Calculated properties

PBE run on TlScSe2 (space group R-3m), (11-20) facet, slab thickness = 7.8 Å (remark: doubtful: it includes the strain energy of another functional's geometry) finished: surface formation energy = 0.4 J m-2
r2SCAN+rVV10 run on Sb2Se2Te (space group R3m) finished: calculated lowest direct band-gap energy E_dir = 0.320 eV
PBE run on ZrSiC2 (space group R3m), (11-20) facet, slab thickness = 6.6 Å finished: electron affinity (EA) = 2.9 eV
LDA run on NaBaLi4Si2 (space group Pmm2), Ga at the Li position (Ga_Li) (site 2 of 2), doped with 25% gallium finished: DOS near E_F (about ±0.4 eV) = 0.279 states/eV per atom
r2SCAN+D3(BJ) run on Ga2TeSe (space group P63mc), sheet, 3 layers finished: energy of cleavage = 0.3 J m-2
PET-OMat-S (machine-learned potential) run on AlCrB3 (space group Cm), (010) facet, slab thickness = 4.4 Å finished: surface formation energy = 2.3 J m-2
PBEsol run on HfTaSi2 (space group R-3m), (11-20) surface, 5.5 Å film finished: nearest-neighbor distance averaged over all atoms = 2.513 Å, distance between the top and bottom atomic planes of the slab = 4.046 Å, shortest interatomic distance d_min = 2.433 Å
PBE run on Ni2Pd (space group I4/mmm), Zn at the Ni position (Zn_Ni), 1-in-18 replacement finished: ΔE_sub = -0.8 eV
PBE run on Sc2Sb2SeS2Te3, sheet finished: calculated E_gap = 0.8 eV
revPBE run on Si3GeSn2 (space group Imm2), (100) surface, 4.1 Å film, hydrogen-capped (remark: doubtful: it includes the strain energy of another functional's geometry) finished: γ (relative to bulk and molecular H2) = 0.250 J m-2
optB88-vdW run on Bi4Se3Te3 (space group Cm), neutral Se vacancy (site 1 of 3), 30-atom cell, from the pure elements (remark: doubtful: it includes the strain energy of another functional's geometry) finished: energy of formation = 2.0 eV
r²SCAN run on BaCu2As2 (space group I4/mmm) finished: DOS near E_F (about ±0.2 eV) = 0.458 states/eV per atom
revPBE+D3(BJ) run on bismuth oxyselenide (space group I4/mmm), (101) facet, slab thickness = 7.4 Å (remark: doubtful: it includes the strain energy of another functional's geometry) finished: surface formation energy = 1.0 J m-2
PBEsol run on Al3Ga3Sb2As4 (space group P3m1) finished: density ρ = 4.628 g/cm^3, nearest-neighbor distance averaged over all atoms = 2.493 Å, lattice parameter a = 4.130 Å, unit-cell parameter c = 20.24 Å, average distance from Ga to its 4 nearest neighbors = 2.532 Å, average distance from Al to its 4 nearest neighbors = 2.530 Å
PBEsol run on CoFe3 (space group Cmmm), (010) facet, slab thickness = 4.0 Å finished: surface formation energy = 2.7 J m-2
PW91 run on NbIrSi (space group Pnma), (010) surface, 7.6 Å film (remark: doubtful: it includes the strain energy of another functional's geometry) finished: surface formation energy = 2.7 J m-2
HSE06 run on CsAs4F13 (space group I-4), O at the F position (O_F) (site 2 of 4), 1-in-26 replacement finished: calculated widest band gap in the vicinity of the Fermi level = 3.497 eV, calculated energy gap between occupied and unoccupied states = 2.402 eV, net spin magnetization integrated over the cell = 1 Bohr magnetons, largest atomic spin magnetic moment = 0.277 Bohr magnetons
PET-OMAD-S (machine-learned potential) run on In3NAs2 (space group Imm2), (100) facet, slab thickness = 4.0 Å finished: surface formation energy = 0.5 J m-2
PBE run on ordered CoGe0.25Si0.75 (space group R3), Pt at the Co position (Pt_Co) (next to 6 Co, 1 Ge and 6 Si), 1-in-16 replacement finished: ΔE_sub = 0.5 eV
r²SCAN run on Al3Pt2 (space group P-3m1), neutral missing Al atom (v_Al) (6-fold site), simulation box of 45 atoms finished: DOS near E_F (about ±0.4 eV) = 0.207 states/eV per atom
rev-vdW-DF2 run on α-GeSe (space group Pnma), sheet, 4 layers finished: nearest-neighbor distance averaged over all atoms = 2.576 Å, distance between the outermost atomic planes = 19.13 Å, average layer-to-layer distance = 5.492 Å
PBEsol run on WSiC2 (space group P63mc) finished: DOS near E_F (about ±0.2 eV) = 0.360 states/eV per atom
LDA run on MoSSe (space group P3m1), neutral Mo vacancy (site 1 of 4), 36-atom cell, from the pure elements (remark: doubtful: it includes the strain energy of another functional's geometry) finished: energy of formation = 5.9 eV
rev-vdW-DF2 run on WSSe (space group Imm2), freestanding sheet, layer number N = 1 finished: effective mass of electrons = 0.39 m_0
PW91 run on Al2Ni (space group Immm), (001) facet, slab thickness = 16.0 Å (remark: doubtful: it includes the strain energy of another functional's geometry) finished: surface formation energy = 1.5 J m-2
PBEsol run on Nb2LiNaO6 (space group R3), Cl at the O position (Cl_O) (site 1 of 2), 1-in-24 replacement finished: net spin magnetization integrated over the cell = 1 Bohr magnetons, largest atomic spin magnetic moment = 0.190 Bohr magnetons
MACE-MPA-0 (machine-learned potential) run on alpha-quartz silicon dioxide finished: mean atomic volume = 13 Å^3/atom; vs lab value: volume = 12.56 Å³/atom (diffraction)
PBEsol run on Heusler SnCo2Ti, (110) facet, slab thickness = 4.2 Å finished: surface formation energy = 1.7 J m-2
PBE run on LiSi2N3 (space group Cmc21), Sb at the Si position (Sb_Si), 1-in-12 replacement finished: ΔE_sub = 6.5 eV
PBEsol+D3 run on Al2In2PAs3 (space group Cm), (010) facet, slab thickness = 10.2 Å (remark: doubtful: it includes the strain energy of another functional's geometry) finished: surface formation energy = 0.8 J m-2
r2SCAN+rVV10 run on Mo2NbTi (space group Imm2), (010) facet, slab thickness = 4.4 Å (remark: doubtful: it includes the strain energy of another functional's geometry) finished: surface formation energy = 2.8 J m-2
LDA run on AgTi2 (space group I4/mmm), Au at the Ag position (Au_Ag), 1-in-9 replacement finished: DOS near E_F (about ±0.4 eV) = 0.781 states/eV per atom